PdC10N2H8Br2Cl2 (P-1): theory against experiment

### Volume
| source | value | notes |
|---|---|---|
| rVV10 | 13.7 Å³/atom | calculated |
| r²SCAN+rVV10 | 13.59 Å³/atom | calculated |
| r²SCAN+D3(BJ) | 13.72 Å³/atom | calculated |
| HSE06+D3(BJ) | 13.76 Å³/atom | calculated |
| r²SCAN+D3(BJ)-ATM | 13.91 Å³/atom | calculated |
| PET-MAD-S 1.6+D3(BJ) (machine-learned potential) | 13.87 Å³/atom | calculated |
| experiment | 14.00 Å³/atom | 150 K, diffraction |